Simulation summary

1. GaInSe3 (space group P2_1/m): rVV10 volume 28 Å³/atom
2. HfTe (space group P-6m2): GAM (remark: doubtful: it relaxed to a cell whose proportions differ from the given one's by over 8%) volume 23 Å³/atom
3. Al2IrPt (space group Cmmm): r2SCAN volume 14 Å³/atom
4. delafossite CuScO2 (space group R-3m): PBEsol volume 13 Å³/atom; vs measured: volume 12.75 Å³/atom (diffraction)
5. HgSe2Zn (space group I-42d): r2SCAN volume 26 Å³/atom
6. F4FeLi (space group Cmmm): HSE06 volume 11 Å³/atom
7. O2SrZn (space group Cmcm): PBEsol volume 14 Å³/atom; vs measured: O2SrZn (Pnma): volume 13.90 Å³/atom (diffraction)
8. Ge12PbSi3 (space group P3m1): GFN1-xTB (tight binding) volume 25 Å³/atom